DFT results

As2O2BrI in P4mm
functional: PBE+D3(BJ)
remark: without LO-TO splitting
maximum zone-center phonon frequency (no LO-TO splitting): 467 cm^-1

InAl₅Sb₆ in P31m
functional: DFT (PBE)
V/N: 31.1 Å3/atom

FeCoPdNi in Pmmm, +3% uniaxial strain along [010], other dimensions held
functional: BLYP
computed VBM–CBM gap: 0.00 eV

SrCdF₄ in R3̄m, P = 8 GPa
functional: DFT (PBE)
V/N: 14.1 Å3/atom

HfMoTi₂O₈ in P422
functional: DFT (PBE)
near-Fermi-level density of states (DOS, window half-width ≈ 0.4 eV): 0.497 states/eV per atom

La₂Si₂O₇ in Fd3̄m
functional: DFT (PBEsol)
formation energy from the elements: -3.02 eV per atom

Ca₂AsCl in P3m1
functional: PBE+D3
compression modulus: 36 GPa

BaPbTi₂O₆ in Amm2
functional: r²SCAN+rVV10
computed VBM–CBM gap: 2.52 eV

Sr₃ZrHfTiO₉ in Amm2, ε_biax = -0.75% in the (100) plane
functional: DFT-LDA
V/N: 12.8 Å3/atom

Sr₂SbNbO₆ in I4/m
functional: DFT (PBEsol)
me*: 0.47 mₑ

ordered MgSe₀.₄Te₀.₆ in R3̄m
functional: DFT (PBE)
remark: doubtful: the cell isn't fully relaxed
V/N: 25.0 Å3/atom

MnNi₃O₄ in P2/m, +2% biaxial (001) strain at constant perpendicular cell length
functional: SevenNet-l3i5 (machine-learned potential)
strain energy Es: 10.01 meV atom⁻¹
average in-plane stress (σxx + σyy)/2 (tensile > 0): 7.756 GPa

WZrS3Se in P3m1, at 2 GPa
functional: rev-vdW-DF2
computed VBM–CBM gap: 0.00 eV

Pd4SiGe3 in Pm
functional: r2SCAN meta-GGA
remark: doubtful: it includes the strain energy of another functional's geometry
formation energy from the elements: -0.44 eV per atom

KCu₄As₂ in R3̄m, ε_biax = +3% in the (0001) plane
functional: PW91
V/N: 19.2 Å3/atom

ScInN2 in P4/mmm
functional: GW (G0W0 from PBE)
computed VBM–CBM gap: 1.21 eV

InGaO₃ in R3c, ε_biax = -1% in the (101̄0) plane
functional: DFT (PBEsol)
V/N: 10.9 Å3/atom
lab value: unstrained InGaO3 (P63/mmc): volume = 11.42 Å³/atom (diffraction)

ordered GeS₀.₃₇₅Se₀.₆₂₅ in C2/m, P = 1.5 GPa
functional: r2SCAN meta-GGA
maximum distance from Ge to its first-shell neighbors: 2.786 angstrom
dilatation ΔV/V: -2.243 %

delafossite AuAlO₂ in R3̄m
functional: MACE-MPA-0 (machine-learned potential)
C11: 316.1 GPa
C12: 113.1 GPa
C13: 67.20 GPa
C33: 234.3 GPa
C44: -72.43 GPa

Mn3Fe3Sn2 in P-6m2, +0.5% biaxial strain in the (0001) plane
functional: DFT (PBEsol)
(0001) out-of-plane strain: -0.330 %

YScAl₂O₆ in P2₁/c
functional: DFT (PBE)
V/N: 11.5 Å3/atom

ordered Mg₀.₅Hg₀.₅Se₀.₅Te₀.₅ in R3m
functional: HSE06 hybrid DFT
computed direct gap Eg,dir: 1.034 eV

Pb2SnTiO6 in P4/mmm
functional: SevenNet-0 (machine-learned potential)
remark: without LO-TO splitting
maximum zone-center phonon frequency (no LO-TO splitting): 715 cm^-1

ordered Cd₀.₅Zn₀.₅S₀.₅Se₀.₅ in P3m1, uniaxial [0001] strain of -2.4%
functional: Stillinger-Weber (force field)
softest optical mode frequency at q = 0 (negative if unstable): 93.96 cm^-1